Within PET-OMAD-S (machine-learned potential), chalcopyrite InCuTe₂ (-1.5% biaxial strain in the (110) plane, other dimensions held) is found to have an energy relative to the unstrained cell of 4.851 meV/atom and a mean in-plane stress, positive in tension of -1.798 GPa.
Pb2SnSiAs4 (space group I-4) was studied in r²SCAN, where its density equals 6.449 g/cm³, its mean distance to the nearest neighbour equals 2.548 Å, its lattice constant a equals 7.031 Å, its lattice constant c equals 8.967 Å and its mean distance from the Pb site to its 4 nearest neighbours equals 3.013 Å.
rock-salt BaO (space group Fm-3m) (-1.2% biaxial strain in the (001) plane) was studied in GGA-PBEsol, where its lowest optical phonon at the zone centre (negative if imaginary) equals -42.56 cm⁻¹, its mean electronic relative permittivity equals 4.293, its long-wavelength refractive index (mean over directions) equals 2.072 and its birefringence (extraordinary less ordinary index) equals -0.015. In experiments on unstrained BaO (Fm-3m), the electronic permittivity is 4 (square of refractive index) and the refractive index is 1.98 (at 589 nm, made by fusion).
Within SOGGA11-X, Pb₄S₂SeTe (space group R3m, no. 160) is found to have a calculated band gap of 2.13 eV.
Cs₅HBr₂F₂ (space group C2/m, no. 12) was studied in AM05 (remark: doubtful: it includes the strain energy of another functional's geometry), where its energy of mixing from Cs5HF4 and Cs5HBr4 in the C2/m structure equals 40.17 meV/atom.
Pb4SeTe3 (space group Cmmm) was studied in QSGW, where its calculated band gap equals 0.69 eV.
Fe₂ErSi₂ (space group I4/mmm, no. 139) (+1% biaxial strain in the (001) plane) was studied in MS-B86bl, where its calculated band gap equals 0.00 eV.
Nb₃Ta₃Li₂O₁₆ (space group C2, no. 5) was studied in HSE06 (remark: doubtful: it includes the strain energy of another functional's geometry), where its energy of mixing from LiTa3O8 and LiNb3O8 in the C2/c structure equals 0.464 meV/atom.
zinc-blende MgTe (+2.4% uniaxial strain along [110], other dimensions held) was studied in vdW-DF, where its calculated band gap equals 2.33 eV. Experimentally, unstrained MgTe (F-43m) has a band gap of 3.6 eV.
Within HSE06, LaPtNAs (space group P4/nmm) is found to have a formation energy of -0.88 eV/atom.
Within r²SCAN, Ta3W2Mo (space group P4/mmm) is found to have a volume of 16.7 Å³/atom.
Within PET-OMAD-S (machine-learned potential), PtLuP (space group P6̄m2, no. 187) (remark: without LO-TO splitting) is found to have a highest zone-center phonon of 330 cm-1.
Within PET-OMAD-S (machine-learned potential), Ga3P2As (space group Pmm2) is found to have a volume of 20.9 Å³/atom.
Mg2CdZnS4 (space group Amm2) was studied in GGA-PBEsol, where its lowest optical phonon at the zone centre (negative if imaginary) equals 48.03 cm⁻¹, its mean electronic relative permittivity equals 5.079 and its long-wavelength refractive index (mean over directions) equals 2.254.
Bi₂AuRuO₆ (space group R3, no. 146) was studied in r²SCAN (remark: doubtful), where its formation energy equals -0.90 eV/atom.
Within r²SCAN, Cs2KLuCl6 (space group Fm-3m) is found to have a density of 3.375 g/cm³, a mean distance to the nearest neighbour of 2.884 Å, a lattice constant a of 11.09 Å and a mean distance from the Lu site to its 6 nearest neighbours of 2.574 Å. In experiments on Cs2KLuCl6 (Fm-3m), a = 11.027 Å (elpasolite (cubic K2NaAlF6 type), powder X-ray diffraction).
CoFe₂Mn (space group R3̄m, no. 166) was studied in MACE-MPA-0 (machine-learned potential), where its shear modulus (Hill average) equals 47.48 GPa, its Young's modulus (Hill average) equals 127.5 GPa, its elastic constant C11 equals 256.8 GPa, its elastic constant C12 equals 94.14 GPa, its elastic constant C13 equals 50.49 GPa and its elastic constant C33 equals 316.8 GPa.
Sn₃HfO₈ (space group Pm, no. 6) was studied in r²SCAN (remark: without LO-TO splitting), where its highest zone-center phonon equals 761 cm-1.
AlCo₃ (space group Fm3̄m, no. 225) was studied in r2SCAN+rVV10, where its magnetic moment equals 1.21 μB/atom.
RhLa (space group P2₁/m, no. 11) was studied in HSE12+SOC, where its volume equals 23.5 Å³/atom.
Ga₂Te₂BrI (space group Cm, no. 8) (on the lattice of Al2Te2BrI) was studied in optPBE-vdW, where its lowest optical phonon at the zone centre (negative if imaginary) equals 30.60 cm⁻¹.
BGaAlP₃ (space group P3m1, no. 156) was studied in M06-2X, where its calculated smallest direct gap equals 4.107 eV.
PbPt₁₀Ge (space group P1̄, no. 2) was studied in AM05, where its calculated band gap equals 0.00 eV.
Li₃NaSe₂ (space group P4̄m2, no. 115) was studied in GGA-PBEsol, where its lowest optical phonon at the zone centre (negative if imaginary) equals 93.33 cm⁻¹, its mean electronic relative permittivity equals 4.283, its long-wavelength refractive index (mean over directions) equals 2.070 and its birefringence (extraordinary less ordinary index) equals -0.002.